ordered KBa₀.₅Sr₀.₅Sb (space group P-4m2, #115) by DD-r2SCANH → calculated energy gap 2.22 eV
Al₂CaSi₂O₈ (space group P-3, #147) by PBEsol → atomic volume 12.8 Å³/atom; vs experiment: Al2CaSi2O8 (P-1): volume 12.86 Å³/atom (diffraction)
CdMg3O4 (space group R3m) by LDA (remark: doubtful: it includes the strain energy of another functional's geometry) → formation energy -2.48 eV atom⁻¹
AgAuBr₆ (space group R-3, #148) by PBEsol (remark: doubtful: the gap is so narrow that the bands may be crossed or inverted) → calculated direct gap Eg,dir 0.141 eV
NbHfZrN₃ (space group P3m1, #156) by PBEsol (remark: without LO-TO splitting) → top zone-centre optical mode 546 cm-1
CuInTe2 (space group I-42d), -1% uniaxial strain along [100] by HISS → calculated energy gap 1.45 eV; vs experiment: unstrained CuInTe2 (chalcopyrite, I-42d): band gap 0.95 eV (298 K)
Al₆P₅As (space group P-4m2, #115) by r2SCAN → atomic volume 20.9 Å³/atom
YSc5N4 (space group C2/m) by r2SCAN → theoretical density 4.120 g/cc, nearest-neighbor distance averaged over all atoms 2.212 angstrom, lattice parameter a 17.09 angstrom, lattice constant b 3.264 angstrom, lattice constant c 5.661 angstrom, lattice angle β of the conventional cell 109.3 degrees
TiNb2Si2C5 (space group R3m) by r2SCAN-L → atomic volume 12.5 Å³/atom
ordered GaP₀.₁₂₅As₀.₈₇₅ (space group R3m, #160), at the lattice parameters of In₈PAs₇ by PBE0 → calculated direct gap Eg,dir 0.395 eV
CrPdFe4 (space group F-43m) by PET-OMat-S (machine-learned potential) → Voigt–Reuss–Hill shear modulus 84.83 GPa, aggregate Young's modulus Y (VRH) 211.7 GPa, elastic tensor component C11 238.7 GPa, elastic tensor component C12 90.60 GPa, elastic tensor component C44 92.87 GPa, highest phonon frequency at q = 0 for the cell used in the calculation 373.9 cm-1
Zr2ZnGa (space group P4/mmm), on the lattice of Zr2ZnAl by PBEsol → density of states within about 0.2 eV of the Fermi energy 0.751 states/eV per atom, mean Fermi speed 3.500 10⁵ m/s, free-carrier plasma energy averaged over all directions 4.492 eV, ħω_p,ab 5.062 eV, Drude plasma energy ħω_p along the c axis 3.047 eV, direction-averaged resistivity scaling figure of merit (ρ0λ) 11.20 10⁻¹⁶ Ω m²
Co5Al4Pb (space group P4/mmm) by HSE06 → formation energy -0.11 eV atom⁻¹
HfIrSn (space group F-43m) by HSE06 → calculated energy gap 0.00 eV
ordered Al₀.₅Ga₀.₅N (space group R3m, #160), (0001) plane strained biaxially by +0.8% by M06-HF (remark: doubtful: the k-points may have missed a band edge, or a crossing of bands) → calculated energy gap 10.19 eV
ordered Sr₀.₅Ca₀.₅ScSbO (space group Pmm2, #25) by MACE-MPA-0 (machine-learned potential) → atomic volume 25.0 Å³/atom
GaSc₂N₃ (space group I4/mmm, #139), (001) plane strained biaxially by -1% by ωB97X → calculated energy gap 6.33 eV
In₂MnV (space group F-43m, #216) by HSE06 → calculated energy gap 0.00 eV
Ti2AgZn (space group I4/mmm) by PBEsol → theoretical density 7.165 g/cc, nearest-neighbor distance averaged over all atoms 2.760 angstrom, lattice parameter a 3.903 angstrom, lattice constant c 8.182 angstrom, average distance from the Ag site to its 12 nearest neighbors 2.805 angstrom
TiWSi₃C₅ (space group P3m1, #156), -1.6% [11-20] uniaxial strain by r2SCAN+D3(BJ)-ATM+SOC → atomic volume 11.2 Å³/atom
Ti₅Sc (space group P-62m, #189) by PBEsol (remark: without LO-TO splitting) → top zone-centre optical mode 276 cm-1
MgZnSeS (space group P1), +1.2% biaxial strain in the (001) plane by r2SCAN (remark: without LO-TO splitting) → top zone-centre optical mode 348 cm-1
AlSiP (space group P3m1), -3% biaxial strain in the (0001) plane by PET-MAD-S 1.6+D3(BJ) (machine-learned potential) → atomic volume 19.3 Å³/atom
Ba₂SeH₂ (space group I4/mmm, #139), (100) plane strained biaxially by +1% by PET-OMat-S+D3(BJ) (machine-learned potential) (remark: without LO-TO splitting) → top zone-centre optical mode 831 cm-1
CdMgSTe (space group Pmm2) by HSE06 → calculated energy gap 1.92 eV
B₃PAsSb (space group P3m1, #156) by r2SCAN → atomic volume 14.4 Å³/atom
Al₃CuPtRu (space group Amm2, #38) by PBEsol+DMFT → largest screened d-shell local moment in the paramagnetic phase 0.125 Bohr magnetons, largest unscreened (instantaneous) d-shell local moment 1.375 Bohr magnetons, m*/m_band 1.094
ordered In₀.₂₅Ga₀.₇₅P₀.₂₅Sb₀.₇₅ (space group Amm2, #38) by HSE06 (remark: doubtful: it includes the strain energy of another functional's geometry) → formation energy -0.19 eV atom⁻¹
HgK₂SiSe₄ (space group I-42m, #121), -2.4% [001] uniaxial strain by vdW-DF2 → strain energy Es 3.219 meV/atom, uniaxial stress (tension positive) -1.401 GPa
Zn₇S₄TeSe₂ (space group Cm, #8) by r2SCAN → atomic volume 21.6 Å³/atom
Ba₃As₆N₈O₆ (space group P-3, #147) by HSE06 → highest phonon frequency at q = 0 for the cell used in the calculation 1002 cm-1
InCu₂BS₄ (space group I-4, #82) by LDA (remark: doubtful: it includes the strain energy of another functional's geometry) → formation energy -0.50 eV atom⁻¹